First-principles data

PBEsol gives Ba2PtCuZn6 (Fm-3m) a formation energy of -0.2 eV/atom.
rMGGAC gives CsBiCl6 (R-3m) a calculated smallest direct gap of 1.562 eV.
LDA gives MgRuCuZn (Pmmm) a density of states within about 0.2 eV of the Fermi level of 0.426 states/eV per atom and a mean Fermi velocity of 4.304 10⁵ m/s.
PBEsol predicts that ZrCu3S4 (P-43m) (constrained to the ZrAg3S4 lattice) has a density of states within about 0.2 eV of the Fermi level of 1.103 states/eV per atom, a shear modulus (Hill average) of 6.39 GPa, a Young's modulus (Hill average) of 15.97 GPa, an elastic constant C11 of 40.64 GPa, an elastic constant C12 of -4.30 GPa and an elastic constant C44 of 1.73 GPa.
GFN1-xTB (tight binding) gives ordered Ga0.5Al0.5P0.25As0.75 (P3m1) (+2% [0001] uniaxial strain, lateral dimensions fixed) an energy relative to the unstrained cell of 3.296 meV/atom and a uniaxial stress, positive in tension of 2.316 GPa.
r2SCAN gives an atomically thin sheet of WS2 (tungsten disulphide) (in-plane ε_xx = ε_yy = -1%) an ionization potential of 5.9 eV.
PBEsol gives Nb2VCr (P4/mmm) an elastic constant C13 of 145.6 GPa, an elastic constant C33 of 306.5 GPa, an elastic constant C44 of 12.01 GPa, a Poisson's ratio (Hill average) of 0.430, a longitudinal speed of sound in a polycrystal of 5.459 km/s and a transverse speed of sound in a polycrystal of 1.913 km/s.
PBEsol predicts that BaSeF6 (C2) has a mean distance from the Se site to its 4 nearest neighbours of 1.886 Å.
PBEsol gives SnSbSe2 (P21/m) (under biaxial strain of -1% in the (001) plane) a density of states within about 0.2 eV of the Fermi level of 0.193 states/eV per atom, an energy relative to the unstrained cell of 0.775 meV/atom and a mean in-plane stress, positive in tension of -0.394 GPa.
BEEF-vdW predicts that CoAgSb6 (R-3) has a volume of 26 Å³/atom.
rev-vdW-DF2 predicts that ordered MoTe1.75Se0.25 (Cm) (remark: doubtful: two programs disagree under rev-vdW-DF2) has a hole mass (harmonic mean over directions) of 2.009 m_e.
r2SCAN predicts that ScRhCoSi2 (C2) (+1% uniaxial strain along [100]) has a lattice constant a of 5.535 Å, a lattice constant b of 16.37 Å, a lattice constant c of 5.550 Å, a density of 6.010 g/cm³, a mean distance to the nearest neighbour of 2.396 Å and a shortest distance from Si to its first shell of neighbours of 2.222 Å.
GAM predicts that TaW2S6 (Cm) ([010] axis strained uniaxially by -1.6%) has a calculated band gap of 0.0 eV.
HSE06 gives B2 TiIr (remark: doubtful) a mean Fermi velocity of 7.244 10⁵ m/s.
DD-PBE0 predicts that LuScTa2O8 (P2) has a calculated band gap of 6.1 eV.
N12-SX gives CrBrI2 (Amm2) (remark: not the ground state) a largest spin moment on one atom of 2.854 μB.
LAK predicts that Ta3Cr5 (P4/mmm) (remark: doubtful: it includes the strain energy of another functional's geometry) has a formation energy of 0.4 eV/atom.
BEEF-vdW gives Co7Ir (P-6m2) a density of states within about 0.2 eV of the Fermi level of 0.974 states/eV per atom, a spin polarisation near the Fermi level of -45.65 % and a largest spin moment on one atom of 1.781 μB.
HSE06 gives Na2AlBO4 (I-4) a calculated band gap of 6.6 eV.
PBEsol predicts that ordered K0.4Na0.6Br (C2/m) has an electron effective mass of 0.35 m_e.
rVV10 gives COSe (R3m) a shear modulus (Hill average) of 4.89 GPa, a Young's modulus (Hill average) of 12.46 GPa, an elastic constant C11 of 13.07 GPa, an elastic constant C12 of 5.71 GPa and an elastic constant C13 of 2.36 GPa.
Experimentally, ScOs2 (P63/mmc) has a band gap of 0 eV (a metal, no gap). WC gives ScOs2 (Fd-3m) a calculated band gap of 0.0 eV.
MACE-MPA-0+D3(BJ) (machine-learned potential) predicts that Pd4Te3SeBr8 (Cm) (remark: without LO-TO splitting) has a highest zone-center phonon of 212 cm-1.
r2SCAN0 predicts that RbRuO3 (P21/c) (constrained to the KRuO3 lattice) (remark: doubtful) has a magnetic moment of 0.2 μB/atom.